Calculated properties

According to DFT-PBE, ordered Ba0.5Sr0.5ZrO3 (space group Imm2, #44) (remark: doubtful) has a hole effective mass (harmonic mean over directions) of 2.422 m_0.

At the revPBE level, KNbS3 (potassium niobium sulfide) (space group R3m, #160) shows a me* of 0.50 m_0.

According to DFT-PBEsol, VPtSi (vanadium platinum silicide) (space group F-43m, #216) has an atomic volume of 16 A^3/atom.

According to DFT-PBE, ordered Ta0.5Nb0.5C (space group P-6m2, #187) (-0.75% (0001) biaxial strain) has a lattice parameter a of 3.032 Å, a lattice parameter c of 11.54 Å, a ρ_calc of 10.77 g/cm³, an avg. NN distance rNN of 2.266 Å, a minimum first-shell distance around Ta of 2.264 Å and a distance from Ta to its farthest first-shell neighbor of 2.270 Å.

At the AM05 level, MgCu2VO4 (magnesium copper vanadium oxide) (space group P-6m2, #187) (remark: doubtful) shows a density of states N(E) averaged over approximately EF ± 0.2 eV of 0.193 states/eV per atom.

According to DFT-PBE, wurtzite InP (shear strain of +4.5% between the [11-20] and [1-100] directions) has a computed min. direct gap of 0.374 eV. Experiment gives InP (P63mc) a band gap of 1.42 eV (nanostructure, 300 K, photoluminescence).

According to DFT-PBE, InGa4N3Sb2 (space group Cm, #8) has an atomic volume of 20 A^3/atom.

At the DFT-PBEsol level, monoclinic Nb6C5 (space group C2/m) (+2.4% biaxial strain in the (001) plane) shows a density of states N(E) averaged over approximately EF ± 0.4 eV of 0.356 states/eV per atom, an energy relative to the unstrained structure of 19.60 meV per atom and an average of the two in-plane principal stresses (tension taken as positive) of 11.06 GPa.

At the HSE06@PBE level, ordered Hf0.5Zr0.5GeO4 (space group I-4, #82) shows a computed electronic band gap of 5.9 eV.

According to PET-OMat-S (machine-learned potential), In4NP2Sb (space group P-4m2, #115) has an atomic volume of 26 A^3/atom.

At the CHGNet 0.3.0 (machine-learned potential) level, Hf2TiMoO8 (hafnium titanium molybdenum oxide) (space group P2, #3) shows a bulk modulus of 144 GPa.

At the DFT-PBEsol level, Li8GeO6 (space group R-3, #148) (constrained to the Li8SnO6 lattice) shows an avg. NN distance rNN of 1.952 Å and an average distance from the Ge site to its 6 nearest neighbors of 1.990 Å.

At the DFT-PBE level, full-Heusler Co2MnGa shows a net magnetic moment μ of 1.0 μ_B/atom. When it is measured, the saturation moment per atom is 1 μB (cubic Heusler).

According to DFT (LDA), InBN2 (space group R3m, #160) has a me* of 0.20 m_0.

At the PBE0@PBE level, ZrHfO4 (space group P21/c) (-1.5% uniaxial strain along [001]) shows a computed min. direct gap of 6.463 eV.

At the PBE+D3(BJ) level, WVAs2Cl2 (space group P-6m2) shows a ρ_calc of 7.263 g/cm³, an avg. NN distance rNN of 2.547 Å, a lattice parameter a of 2.970 Å, a lattice parameter c of 13.64 Å and an average distance from the V site to its 6 nearest neighbors of 2.568 Å.

At the DFT-PBEsol level, ordered TaW0.5Mo0.5C2 (space group Amm2, #38) shows an atomic volume of 11 A^3/atom.

According to PET-MAD-S 1.6 (machine-learned potential), Ge9C (space group R3m, #160) has an elastic constant C44 of 41.80 GPa, a ν (Hill average) of 0.245, an empirically estimated Vickers hardness of 6.860 GPa, a longitudinal acoustic velocity (polycrystalline average) of 5.014 km s⁻¹, a transverse acoustic velocity vT in polycrystalline form of 2.914 km s⁻¹ and a θD^el of 350.8 K.

According to PBEsol+U, AgEuHfWO6 (space group F-43m, #216) has a net magnetic moment μ of 0.7 μ_B/atom.

According to DFT-PBEsol, the Ti-Ni-Al compound TiNi2Al (space group Fm-3m, #225) has a formation enthalpy of -0.6 eV per atom.

According to DFT-PBE, Mn2NCl (space group P3m1, #156) (-1.2% (0001) biaxial strain) has a net magnetic moment μ of 0.9 μ_B/atom.

At the DFT-PBEsol level, the Mn-Fe-Pt-Ni compound MnFePt2Ni4 (space group C2/m, #12) (+2.25% uniaxial deformation along [001], cell otherwise fixed) shows a net magnetic moment μ of 1.2 μ_B/atom.

At the DFT (r2SCAN) level, a sheet of SnGeBi4Te8 (+1.2% biaxial strain in its plane) (remark: doubtful) shows a hole effective mass (harmonic mean over directions) of 0.658 m_0.

According to DFT-PBEsol, MgBe2As2 (magnesium beryllium arsenide) (space group P-3m1, #164) has a computed electronic band gap of 0.3 eV.

According to MACE-MPA-0 (machine-learned potential), Hf2V2CN3 (space group C2/m) (+1% biaxial strain in the (100) plane) has an energy relative to the unstrained structure of 2.609 meV per atom and an average of the two in-plane principal stresses (tension taken as positive) of 3.925 GPa.

At the DFT (LDA) level, ordered RbTa0.5Nb0.5O3 (space group Pm, #6) (constrained to the K2TaNbO6 lattice) shows a computed min. direct gap of 2.066 eV.

At the DFT (r2SCAN) level, Ru3NiSi8 (ruthenium nickel silicide) (space group Cmmm, #65) (remark: doubtful: it includes the strain energy of another functional's geometry) shows a formation enthalpy of -0.3 eV per atom.

At the DFT (r2SCAN) level, Hf4Al3C6 (hafnium aluminum carbide) (space group P63/mmc, #194) shows a formation enthalpy of -0.9 eV per atom.

At the DFT-PBE level, H2CdGeO4 (space group Pm, #6) (+1% equibiaxial strain in (001), other strain components zero) shows a computed min. direct gap of 1.414 eV.

At the DFT-PBEsol level, ordered CdSe0.5Te0.5 (space group R3m, #160) (-1.2% (0001) biaxial strain) shows an energy relative to the unstrained structure of 2.445 meV per atom and an average of the two in-plane principal stresses (tension taken as positive) of -0.946 GPa.

According to revPBE, RbSr3AsSe2 (space group P4/mmm, #123) has a density of states N(E) averaged over approximately EF ± 0.2 eV of 0.217 states/eV per atom.

At the DFT-PBE level, a two-dimensional crystal of CrBr3 (chromium bromide) shows a net magnetic moment μ of 0.8 μ_B/atom.